Sc2AsS in R-3m, no. 166 was studied in r2SCAN meta-GGA, where its atomic volume equals 19.1 A^3/atom.

Measurements on AlNb2C (P63/mmc) find a resistivity of 39 μΩ cm (211 MAX phase, 300 K). Within DFT (PBEsol), AlNb2C MAX phase in P63/mmc, no. 194 is found to have a room-temperature resistivity of 16.2 μΩ cm.

When ScOF (P21/c) is measured, the volume is 11.46 Å³/atom (diffraction). ScOF in P4/mmm, no. 123 was studied in r2SCAN+rVV10, where its atomic volume equals 12.2 A^3/atom.

Within r2SCAN meta-GGA, SnNi2Tm6 in Immm, no. 71 is found to have an atomic volume of 23.9 A^3/atom.

In the lab, SnNiZr (F-43m) shows a volume of 18.91 Å³/atom (diffraction). Within r2SCAN meta-GGA, SnNiZr half-Heusler is found to have an atomic volume of 19.1 A^3/atom.

Experiment gives Ti2La2O7 (P21) an optical gap of 4.0 eV. orthorhombic Ti2La2O7 in Cmc21, no. 36 was studied in HSE06 hybrid DFT, where its calculated electronic band gap equals 4.54 eV.

ScBiTe3 in R3m, no. 160 was studied in r2SCAN+rVV10, where its ε(0) equals 34.4.

Within r2SCAN meta-GGA, Hf6NiAl2 in P-62m is found to have a calculated density of 11.22 g cm⁻³, a decomposition energy ΔEd (compound minus competing phases) of -25 meV/atom, an atomisation energy per atom of 5.92 eV atom⁻¹ and a density of states at the Fermi energy of 0.80 per eV per atom.

Within r2SCAN+U, SnTiO4 in P-421m, no. 113 (temperature: 300) is found to have a largest principal value of the r2SCAN+U BTE lattice thermal conductivity tensor at 300 K of 11.48 W/m·K, an average lattice thermal conductivity of the isotopically pure crystal at 300 K (BTE, r2SCAN+U) of 11.03 W/m·K, a Γ_4ph/Γ_total of heat-carrying phonons at 300 K (r2SCAN+U, BTE) of 8.2 %, a phonon mean free path at 50% cumulative lattice thermal conductivity at 300 K (BTE, r2SCAN+U) of 27.9 nm, a lattice thermal conductivity along the a axis at 300 K from the Boltzmann transport equation with r2SCAN+U of 10.63 W/m·K and a lattice contribution to the thermal conductivity along b at 300 K (Peierls–Boltzmann equation, r2SCAN with a Hubbard U correction) of 10.63 W/m·K.

Within r2SCAN meta-GGA, the (001) surface of Mg6Au in Cmcm is found to have a specific surface energy of 0.89 J/m2.

Experimentally, NiO (Fm-3m) has a band gap of 3.72 eV. rocksalt NiO was studied in HSE06 hybrid DFT, where its calculated electronic band gap equals 4.51 eV.

In the lab, Si3N4 (P63/m) shows a volume of 10.39 Å³/atom (150 K, diffraction). β-Si3N4 was studied in HSE06 hybrid DFT, where its atomic volume equals 10.4 A^3/atom.

In experiments on ZnSe (cubic, F-43m), the thermal conductivity is 18 W/(m K) (single crystal). 2H-ZnSe was studied in Boltzmann equation in r2SCAN, where its wave-like tunneling fraction of the lattice thermal conductivity at 300 K from the Boltzmann transport equation with r2SCAN equals 0.31 %, its κph anisotropy ratio (max/min, 300 K, r2SCAN-BTE) equals 1.06, its κ_lat along the lowest-conductivity axis (T = 300 K, BTE, r²SCAN) equals 16.62 W/m·K, its mean relative phonon linewidth at 300 K (BTE, r2SCAN) equals 0.91 % and its r²SCAN-calculated mean κph at 300 K equals 16.9 W/m·K.

Al4Co2Mn(1 1 2) surface in P4/mmm, no. 123 was studied in r2SCAN meta-GGA, where its specific surface energy equals 1.88 J/m2.

Within HSE06, on the structure from r2SCAN, of the electrons alone, at long wavelengths, monoclinic NbAlO4 is found to have a birefringence Δn calculated with HSE06 of 0.092 and a HSE06 refractive index of 1.929.

ScAgSeS in R3m, no. 160 was studied in r2SCAN meta-GGA, where its shear modulus of elasticity equals 20 GPa and its Young's modulus E equals 56 GPa.